According to r2SCAN+rVV10, tetragonal SrPb3OSe3 [P4/mmm, tetragonal] has a bulk modulus B_0 of 57 GPa.
At the r2SCAN level, orthorhombic Ta3BC2 [Pmmn, orthorhombic] shows a bulk modulus B_0 of 320 GPa.
According to r2SCAN+rVV10, monoclinic Y(OH)2Cl [P2_1/m, monoclinic] has a bulk modulus B_0 of 58 GPa.
At the r2SCAN level, cubic YMnAl4 [F-43m, cubic] shows a bulk modulus B_0 of 78 GPa.
At the LDA level, orthorhombic VPtSi [Pnma, orthorhombic] shows a bulk modulus B_0 of 224 GPa.
At the r2SCAN level, orthorhombic copper(II) pyrophosphate [Fdd2, orthorhombic] shows a bulk modulus B_0 of 122 GPa.
According to r2SCAN, monoclinic MnAl2 [C2/c, monoclinic] has a bulk modulus B_0 of 93 GPa.
According to r2SCAN+U, orthorhombic GeVO4 [Cmmm, orthorhombic] has a bulk modulus B_0 of 262 GPa.
At the r2SCAN+rVV10 level, NiN2O2F4 [P-1] shows a bulk modulus B_0 of 29 GPa.
At the r2SCAN level, tetragonal SrMnGe [P4/nmm, tetragonal] shows a bulk modulus B_0 of 36 GPa.
At the r2SCAN level, monoclinic Co4As11Te [Cm, monoclinic] shows a bulk modulus B_0 of 115 GPa.
At the r2SCAN level, monoclinic La2NiTcO6 [P2_1/c, monoclinic] shows a bulk modulus B_0 of 168 GPa.
According to r2SCAN, cubic Nb3Fe3H [Fd-3m, cubic] has a bulk modulus B_0 of 168 GPa.
At the r2SCAN+U level, orthorhombic Ba2MoO4 [Immm, orthorhombic] shows a bulk modulus B_0 of 122 GPa.
According to r2SCAN+rVV10, tetragonal Cu18Zn2O15 [I-4, tetragonal] has a bulk modulus B_0 of 141 GPa.
At the r2SCAN level, monoclinic ZnTi3V2N6 [Pc, monoclinic] shows a bulk modulus B_0 of 248 GPa.
According to r2SCAN+U, cubic Mn3GaO6 [Ia-3, cubic] has a bulk modulus B_0 of 190 GPa.
According to r2SCAN, trigonal ZrTi2Fe2Rh3Sn3 [P3m1, trigonal] has a bulk modulus B_0 of 154 GPa.
According to r2SCAN, monoclinic ZrNb3Cr2Mn6 [Cm, monoclinic] has a bulk modulus B_0 of 106 GPa.
According to r2SCAN, hexagonal Re3Tc3MnB3 [P6_3mc, hexagonal] has a bulk modulus B_0 of 314 GPa.
At the r2SCAN level, tetragonal Mn3Co4Ge [I4/mmm, tetragonal] shows a bulk modulus B_0 of 206 GPa.
In experiments on LaAlO3 (rhombohedral perovskite, R-3c), the bulk modulus is 177 GPa (XRD). According to r2SCAN, monoclinic LAO [P2_1/m, monoclinic] has a bulk modulus B_0 of 127 GPa.
At the r2SCAN+U level, tetragonal CuBe4O5 [P4_2/mmc, tetragonal] shows a bulk modulus B_0 of 213 GPa.
According to r2SCAN+U, tetragonal copper(II) oxide [P4_2/m, tetragonal] has a bulk modulus B_0 of 179 GPa.